{"formula": "WMoN2", "sg": "No. 25", "case": "under uniaxial strain of +1.5% in the [100] direction", "xc": "LDA", "V/N [Å³/atom]": 10.0}
{"formula": "Mg2ZnO3", "sg": "No. 164", "case": "under uniaxial strain of -1.5% in the [0001] direction", "xc": "PBEsol", "V/N [Å³/atom]": 9.4}
{"formula": "K5CuSe3", "sg": "No. 189", "xc": "PBEsol", "V/N [Å³/atom]": 34.7}
{"formula": "lanthanum chromium oxide (LaCrO3)", "sg": "No. 221", "xc": "PBEsol", "remark": "not the ground state", "V/N [Å³/atom]": 11.4, "measured": "volume = 11.86 Å³/atom (diffraction)"}
{"formula": "γ-GaSe", "sg": "R3m", "case": "-1.5% biaxial strain in the (0001) plane", "xc": "LDA", "V/N [Å³/atom]": 23.2, "measured": "unstrained GaSe (P63/mmc): volume = 24.13 Å³/atom (diffraction)"}
{"formula": "Rb2AgInCl6 double perovskite", "case": "(001)-plane biaxial strain: -1.5%", "xc": "r²SCAN", "V/N [Å³/atom]": 27.7}
{"formula": "zinc-blende gallium(III) nitride", "case": "under uniaxial strain of +1% in the [111] direction", "xc": "GFN1-xTB (tight binding)", "V/N [Å³/atom]": 13.0, "measured": "unstrained GaN (P63mc): volume = 11.52 Å³/atom (diffraction)"}
{"formula": "rock-salt AgBr", "sg": "Fm-3m", "xc": "PET-OMat-S (machine-learned potential)", "V/N [Å³/atom]": 24.9, "measured": "volume = 24.07 Å³/atom (diffraction)"}
{"formula": "WNb2Mo3Co7", "sg": "R3m", "xc": "PBEsol", "V/N [Å³/atom]": 12.6}
{"formula": "ZrTiGe2Si2", "sg": "F222", "case": "+0.75% biaxial strain in the (001) plane", "xc": "PET-OMat-S (machine-learned potential)", "V/N [Å³/atom]": 16.6}
{"formula": "TiNiSi", "sg": "F-43m", "xc": "PET-OMat-S (machine-learned potential)", "V/N [Å³/atom]": 14.5, "measured": "TiNiSi (Pnma): volume = 13.19 Å³/atom (diffraction)"}
{"formula": "cubic zirconium oxide", "sg": "No. 225", "xc": "r²SCAN", "V/N [Å³/atom]": 11.0, "measured": "volume = 10.99 Å³/atom (diffraction)"}
{"formula": "AlCu2InO4", "sg": "No. 12", "xc": "LDA", "V/N [Å³/atom]": 11.5}
{"formula": "Ti3Al3C5", "sg": "P63/mmc", "case": "+1% biaxial strain in the (0001) plane", "xc": "PBEsol", "V/N [Å³/atom]": 10.7}
{"formula": "Pb2SbVO6", "sg": "No. 25", "case": "under uniaxial strain of -1% in the [010] direction", "xc": "PBEsol", "V/N [Å³/atom]": 13.2}
{"formula": "W3Ru3AlSi2", "sg": "No. 189", "xc": "PBE", "V/N [Å³/atom]": 14.6}